First-principles data

Calculations on Ba2ThS6 (P4_2/nmc) with HSE yield a computed band-gap energy of 2.35 eV. Experiment gives it a band gap of 2.46 eV (optical measurement). With r²SCAN, we obtain for SrSnO3 (Imma) a mean atomic volume of 13.3 Å3/atom. As measured, SrSnO3 (Pnma) has a volume of 13.13 Å³/atom (diffraction). Calculations on the (11-20) surface of Mg2SeTe (R-3m) (10.0 Å film) with r²SCAN yield an ionization potential of 4.90 eV. Calculations on the (100) surface of Tl3In2I5 (C2/m) (14.0 Å film) with HSE (remark: doubtful: the cells may differ in a second way, such as a distortion that only some of them made, so their differences needn't come from the stated change) yield a computed band-gap energy of 2.67 eV. With GGA-PBEsol, we obtain for a neutral Se vacancy (site 5 of 5) in Cs2PSe5 (P-1) (relative to the pure elements, supercell of 32 atoms) an E_form of 0.30 eV. Calculations on Pt6In8Si (R-3) with MS-B86bl yield a DOS within ~0.4 eV of EF of 0.241 states/eV per atom. With HSE, we obtain for a neutral Tl vacancy in CaTl2O4 (Cmcm) (42-atom cell) a computed maximum bandgap in the neighbourhood of the Fermi energy of 0.673 eV, a computed E_gap (HOMO-LUMO) of 0.000 eV, a total spin magnetic moment of the cell of 3 μB and a highest spin magnetic moment among all atomic sites of 0.857 μB. With TM, we obtain for a 2D sheet of germanium diarsenide (Pbam) (2-layer) an ionization potential of 4.97 eV. Calculations on the (110) surface of CoPt2 (I4/mmm) (3.8 Å film) with HSE03 yield a DOS within ~0.2 eV of EF of 0.442 states/eV per atom, a spin polarization near the Fermi level of -27.25 % and a highest spin magnetic moment among all atomic sites of 2.564 μB. Calculations on CoPd2CuO (P4/mmm) with GGA-PBEsol yield a DOS within ~0.4 eV of EF of 0.874 states/eV per atom, a spin polarization near the Fermi level of -51.44 % and a highest spin magnetic moment among all atomic sites of 1.234 μB. With MACE-MPA-0 (machine-learned potential), we obtain for TiAlBr2Cl4 (P-1) a Voigt–Reuss–Hill shear modulus of 22.25 GPa, a Young's modulus E in the Hill approximation of 51.74 GPa, a highest Γ-point phonon frequency of the simulation cell of 287.1 cm⁻¹, a Poisson's ratio νH in the Hill approximation of 0.163, a longitudinal wave speed cL in a polycrystal of 4.151 km s⁻¹ and a polycrystalline transverse sound velocity of 2.634 km s⁻¹. With GGA-PBEsol, we obtain for Bi replacing Te (next to 2 Hf and 1 Zr) in a sheet of HfZrS2Te2 (8.33% Bi substitution) a DOS within ~0.4 eV of EF of 0.289 states/eV per atom. Calculations on Cl replacing Te in chalcopyrite copper gallium telluride (1-in-16 replacement) with GGA-PBEsol yield a substitution energy E_sub of 0.59 eV. Calculations on La2MnAuN (P4/mmm) with GGA-PBEsol yield an elastic stiffness constant C13 of 54.12 GPa, an elastic stiffness constant C33 of 290.3 GPa, an elastic stiffness constant C44 of 27.33 GPa, a highest spin magnetic moment among all atomic sites of 0.585 μB and a Poisson's ratio νH in the Hill approximation of 0.325. Calculations on TaCo3 (I4/mmm) with r²SCAN yield a length of lattice vector a of 3.608 Å and a unit-cell parameter c of 7.434 Å. Calculations on the Ga5Al7(100) surface (C2/m) (19.7-Å-thick slab) with HSE03 yield a work function of 4.21 eV.